DFT results

In$_{5}$Ga$_{2}$P$_{5}$As$_{2}$ (space group #160) (biaxial ε$_{∥}$ = -1.5%, (0001) plane) was studied in r²SCAN (remark: without LO-TO splitting), where its maximum zone-center phonon frequency (no LO-TO splitting) equals 372 cm^-1.

Within GGA-PBEsol, TiHf$_{3}$B$_{4}$ (space group #25) (remark: without LO-TO splitting) is found to have a maximum zone-center phonon frequency (no LO-TO splitting) of 679 cm^-1.

Within HSE, rhombohedral As₄HgSc₄Se (space group No. 160) (remark: without LO-TO splitting) is found to have a maximum zone-center phonon frequency (no LO-TO splitting) of 306 cm^-1.

Within GGA-PBEsol, Ba$_{3}$SSe$_{2}$ (space group #164) (remark: without LO-TO splitting) is found to have a maximum zone-center phonon frequency (no LO-TO splitting) of 205 cm^-1.

Sr$_{4}$OSe$_{3}$ (space group #123) was studied in r²SCAN (remark: without LO-TO splitting), where its maximum zone-center phonon frequency (no LO-TO splitting) equals 309 cm^-1.

WRu$_{2}$Ag (space group #40) was studied in MACE-MPA-0 (machine-learned potential) (remark: without LO-TO splitting), where its maximum zone-center phonon frequency (no LO-TO splitting) equals 213 cm^-1.

Within HSE, beta-Bi$_{2}$Ti$_{4}$O$_{11}$ (biaxial ε$_{∥}$ = -2%, (001) plane) (remark: without LO-TO splitting) is found to have a maximum zone-center phonon frequency (no LO-TO splitting) of 925 cm^-1.

Within SevenNet-l3i5 (machine-learned potential), TiNiSb (space group #129) (remark: without LO-TO splitting) is found to have a maximum zone-center phonon frequency (no LO-TO splitting) of 242 cm^-1.

Within SevenNet-l3i5 (machine-learned potential), MgPbHg$_{2}$S$_{4}$ (space group #8) (remark: without LO-TO splitting) is found to have a maximum zone-center phonon frequency (no LO-TO splitting) of 330 cm^-1.

Within r²SCAN, CaCdAl$_{8}$O$_{14}$ (space group #5) (uniaxial strain ∥ [010]: -0.75%) (remark: without LO-TO splitting) is found to have a maximum zone-center phonon frequency (no LO-TO splitting) of 939 cm^-1.

YNaSTe (space group #160) was studied in PET-MAD-S 1.6 (machine-learned potential) (remark: without LO-TO splitting), where its maximum zone-center phonon frequency (no LO-TO splitting) equals 257 cm^-1.

Within vdW-DF-cx, BaPdH$_{2}$ (space group #166) (remark: without LO-TO splitting) is found to have a maximum zone-center phonon frequency (no LO-TO splitting) of 1792 cm^-1.

rock-salt TiN (space group Fm-3m) (+2% biaxial strain in the (111) plane) was studied in DFT-LDA (remark: without LO-TO splitting), where its maximum zone-center phonon frequency (no LO-TO splitting) equals 531 cm^-1.

Within rVV10, α-N (space group #205) (pressure: 2 GPa) (remark: without LO-TO splitting) is found to have a maximum zone-center phonon frequency (no LO-TO splitting) of 2328 cm^-1. In experiments on N2 (Pa-3) at ambient pressure, the highest zone-centre phonon is 2328 cm⁻¹ (Raman).

Within DFT-LDA, IrRh$_{2}$Pt (space group #119) (remark: without LO-TO splitting) is found to have a maximum zone-center phonon frequency (no LO-TO splitting) of 235 cm^-1.

CoSb2-type IrN$_{2}$ (uniaxial strain ∥ [010]: +1.2%) was studied in SevenNet-l3i5 (machine-learned potential) (remark: without LO-TO splitting), where its maximum zone-center phonon frequency (no LO-TO splitting) equals 801 cm^-1.

Tl$_{2}$HgSiSe$_{4}$ (space group #121) (biaxial ε$_{∥}$ = +3%, (100) plane) was studied in GGA-PBEsol (remark: without LO-TO splitting), where its maximum zone-center phonon frequency (no LO-TO splitting) equals 384 cm^-1.

Pt$_{2}$Si (space group #225) was studied in GGA-PBEsol (remark: without LO-TO splitting), where its maximum zone-center phonon frequency (no LO-TO splitting) equals 337 cm^-1.

Within GGA-PBEsol, VTl$_{2}$F$_{4}$ (space group #139) (biaxial ε$_{∥}$ = +1.6%, (001) plane) (remark: without LO-TO splitting) is found to have a maximum zone-center phonon frequency (no LO-TO splitting) of 421 cm^-1.

Within GGA-PBEsol, RbTlS (space group P3m1) (remark: without LO-TO splitting) is found to have a maximum zone-center phonon frequency (no LO-TO splitting) of 209 cm^-1.

ScTiCu$_{4}$GeAl (space group #123) was studied in GGA-PBEsol (remark: without LO-TO splitting), where its maximum zone-center phonon frequency (no LO-TO splitting) equals 314 cm^-1.

ZnSnO$_{3}$ (space group #12) was studied in rigid-ion Morse (force field) (remark: without LO-TO splitting), where its maximum zone-center phonon frequency (no LO-TO splitting) equals 786 cm^-1.

Sr$_{4}$SSe$_{3}$ (space group #123) was studied in r²SCAN (remark: without LO-TO splitting), where its maximum zone-center phonon frequency (no LO-TO splitting) equals 225 cm^-1.

Pd$_{2}$Al (space group #36) (with the lattice vectors of Au$_{2}$Al) was studied in GGA-PBEsol (remark: without LO-TO splitting), where its maximum zone-center phonon frequency (no LO-TO splitting) equals 252 cm^-1.

MgZn3SeTe3 (space group Pmm2) was studied in GGA-PBEsol (remark: without LO-TO splitting), where its maximum zone-center phonon frequency (no LO-TO splitting) equals 277 cm^-1.

Within r²SCAN, Ba4Se3Te (space group I4/mmm) (remark: without LO-TO splitting) is found to have a maximum zone-center phonon frequency (no LO-TO splitting) of 130 cm^-1.

Within BLYP, Li$_{4}$Se$_{3}$S (space group #156) (applied [0001]–[11-20] shear of +5.4%) (remark: without LO-TO splitting) is found to have a maximum zone-center phonon frequency (no LO-TO splitting) of 327 cm^-1.

Cs$_{3}$TlF$_{4}$ (space group #160) (ε$_{biax}$ = +2% in the (0001) plane, all other strains zero) was studied in r²SCAN (remark: without LO-TO splitting), where its maximum zone-center phonon frequency (no LO-TO splitting) equals 216 cm^-1.

MgZrN$_{2}$ (space group #166) (pressure: 15 GPa) was studied in GGA-PBEsol (remark: without LO-TO splitting), where its maximum zone-center phonon frequency (no LO-TO splitting) equals 673 cm^-1.

Within HSE12s, Si3C (space group P-3m1) (+1% uniaxial strain along [11-20]) (remark: without LO-TO splitting) is found to have a maximum zone-center phonon frequency (no LO-TO splitting) of 791 cm^-1.

Within BEEF-vdW, TiRuCoGa (space group #216) (pressure: 8 GPa) (remark: without LO-TO splitting) is found to have a maximum zone-center phonon frequency (no LO-TO splitting) of 268 cm^-1.

Within PET-OMAD-S (machine-learned potential), ScYN$_{2}$ (space group #129) (remark: without LO-TO splitting) is found to have a maximum zone-center phonon frequency (no LO-TO splitting) of 623 cm^-1.